Computed values

Task: estimate the r²SCAN result for NaIn2AlF6 [Fm-3m].
Answer: E_f -2.87 eV per atom

In experiments on GaInP2 (alloy, F-43m), the band gap is 1.9 eV (295 K).
Q: What does HSE06 give for CuAu-ordered GaInP2 [P-4m2, No. 115]?
A: The calculated smallest direct band-gap energy Eg,dir is 1.82 eV.

Task: estimate the the study of a defect (r²SCAN+rVV10, against HSE06's band edges, with one trapped carrier's self-interaction removed) result for phosphorus at the sulfur position in AlCdMg3AgY3K3Se5S7 [P1, No. 1].
Answer: defect formation energy at mid-gap under the most favorable growth conditions 1.62 eV

Task: estimate the r²SCAN+rVV10 result for TiZr2Pb3O9 [P3m1, No. 156].
Answer: E_f -2.70 eV per atom

Task: estimate the r²SCAN result for Pt4CuAl [P21/m].
Answer: net spin moment 0.00 μB per atom

Q: What does r²SCAN+rVV10 give for In25Se24 [P-31m, No. 162]?
A: The mean surface energy of the equilibrium morphology is 0.21 J m⁻², the percentage area of the main crystallographic form in the equilibrium habit is 65 %, the flatness of the crystal's equilibrium form is 5.47, the elongation of the Wulff shape is 1 and the 5 nm particle formation energy is -0.514 eV per atom.

Task: estimate the r²SCAN+rVV10 result for CaAu2Te2 [P-3m1].
Answer: E_f -0.67 eV per atom

Task: estimate the r²SCAN result for HgY7La2N9 [P4/mmm, No. 123].
Answer: net spin moment 0.00 μB per atom

Task: estimate the r²SCAN+rVV10 result for TcHg7Mg8Se8S8 [R3m, No. 160].
Answer: B0 54 GPa

Task: estimate the r²SCAN result for Au5HfY [P4/nmm, No. 129].
Answer: E_f -0.64 eV per atom

Task: estimate the r²SCAN result for Th4CaN4 [P2/m, No. 10] (remark: the magnetic order is undecided).
Answer: maximum on-site magnetic moment 0.08 μ_B, magnetization 0.03 T and magnitude of the spin polarisation P at the Fermi energy 15 %

Task: estimate the r²SCAN result for HgLiBO3 [P3, No. 143].
Answer: mean atomic volume 11.4 Å³ per atom